First-principles data

[DFT-r2SCAN] Ga4BAs3Sb2 in No. 160, neutral hydrogen interstitial defect (H_i), 40-atom cell, chemical potentials of the pure elements: formation energy E_f = 0.68 eV
[DFT-HSE06] K2Hg2SO3Cl4 in No. 11, neutral sulfur on the mercury site (SHg) (next to 2 Cl), 24-atom supercell: average outward displacement of the defect's nearest neighbors = -0.004 angstrom, maximum atomic displacement in the host lattice = 0.365 angstrom
[r2SCAN+SOC] Ti3Rh2Pt2(001) slab in No. 12, film thickness 6.3 Å: density of states within about 0.2 eV of the Fermi energy = 0.667 states/eV per atom
[DFT-r2SCAN] V7Rh in No. 139, zirconium at the vanadium position (Zr_V) (next to 1 Rh and 13 V), 1 in every 28 substituted: lattice constant a = 4.229 angstrom, unit-cell parameter c = 12.01 angstrom, mean dopant-site bond length (CN = 14) = 2.811 angstrom, ΔV_atom/V_atom = 1.997 %
[AM05] Ba3Mg3CuAu2 in No. 189: calculated E_g = 0.00 eV
[DFT-PBEsol] Ag3Zn2F8 in No. 12: density of states within about 0.4 eV of the Fermi energy = 0.429 states/eV per atom, VRH shear modulus G = 8.38 GPa, isotropic Young's modulus in the Voigt–Reuss–Hill (VRH) scheme = 22.88 GPa, Poisson's ratio (Voigt–Reuss–Hill average) = 0.365, polycrystalline longitudinal sound velocity = 2.708 km/s, shear sound speed (polycrystalline) = 1.248 km/s
[DFT-PBEsol] Hg6Cd2SeS3Te4 in Pm: ΔE_f = -0.21 eV per atom
[DFT-r2SCAN] Nb4BC in No. 43: V/N = 14.4 Å³ per atom
[rSCAN] As2Cd2KRb in P-3m1, neutral K on the Rb site, 24-atom cell, μi = μi(pure element) (remark: doubtful: it includes the strain energy of another functional's geometry): formation energy E_f = -0.02 eV
[DFT-r2SCAN] PtPdTe3Se, neutral selenium vacancy (VSe) in a sheet, 24-atom cell, chemical potentials of the pure elements (remark: doubtful: it includes the strain energy of another functional's geometry): formation energy E_f = 0.57 eV
[DFT-r2SCAN] La2Pd4As3P in P-4m2, neutral As-on-Pd antisite (site 2 of 3), 40-atom cell, from the pure elements: formation energy E_f = 1.80 eV
[r2SCAN+rVV10] InCoSb in No. 216, neutral indium on the cobalt site (InCo), 24-atom supercell: density of states within about 0.4 eV of the Fermi energy = 0.386 states/eV per atom
[DFT-r2SCAN] Sr2Pt3PdAl4 in P-4m2, neutral Al vacancy (site 1 of 3), 30-atom cell, from the pure elements: formation energy E_f = 2.06 eV
[DFT-r2SCAN] La2Co3NiSi4 in P-4m2, neutral Co vacancy (site 1 of 3), 30-atom cell (remark: doubtful): average outward displacement of the defect's nearest neighbors = -0.055 angstrom, maximum atomic displacement in the host lattice = 0.080 angstrom
[vdW-DF-cx] titanium trialuminide in No. 139, magnesium at the titanium position (MgTi) (site 1 of 2), doped with 25% magnesium: density of states within about 0.4 eV of the Fermi energy = 0.440 states/eV per atom
[DFT-r2SCAN] Pt6CuNi3Al6 in No. 107: ΔE_f = -0.57 eV per atom
[rSCAN] Li4HgP2 in R-3m, Zn substituting for Li (6-fold site), 1 in 16: calculated width of the largest electronic gap close to E_F = 0.463 eV, calculated energy of the lowest unoccupied state relative to the highest occupied state = 0.000 eV
[DFT-HSE06] Ca5Ga3 in No. 69, neutral calcium vacancy (VCa) (site 1 of 3), 32-atom supercell (remark: doubtful: the average over energy may be far from the value at the Fermi level itself, and can even change the other way): density of states within about 0.4 eV of the Fermi energy = 0.542 states/eV per atom
[DD-RSH-CAM] Sc2Zn2O5 in R3m, Y substituting for Sc (5-fold site), 1 in 8: calculated width of the largest electronic gap close to E_F = 5.461 eV, calculated energy of the lowest unoccupied state relative to the highest occupied state = 5.461 eV
[HSE12s] BaZrN2(100) slab in No. 129, film thickness 6.2 Å: IP = 3.19 eV
[GW (G0W0@r2SCAN)] GaAlSb2 in Pmn21, (100) surface, 4.3 Å film: calculated E_g = 2.73 eV
[DFT-HSE06] NbTi2C3(10-10) slab in No. 164, film thickness 5.3 Å: electron work function = 3.91 eV
[DFT-HSE06] Fe6Ga(0001) slab in No. 166, film thickness 5.7 Å (remark: doubtful: the cells may be in different spin or electronic states, so their differences needn't come from the stated change): density of states within about 0.2 eV of the Fermi energy = 0.338 states/eV per atom, electron spin polarization in an energy window around E_F = -24.81 %, largest local magnetic moment (spin contribution) = 3.276 μ_B
[DFT-PBEsol] stannous selenide(110) slab in No. 139, film thickness 6.0 Å: IP = 4.17 eV [measured: SnSe (orthorhombic (GeS-type, Pnma)): ionisation energy = 4.92 eV ((100) face, XPS secondary cut-off)]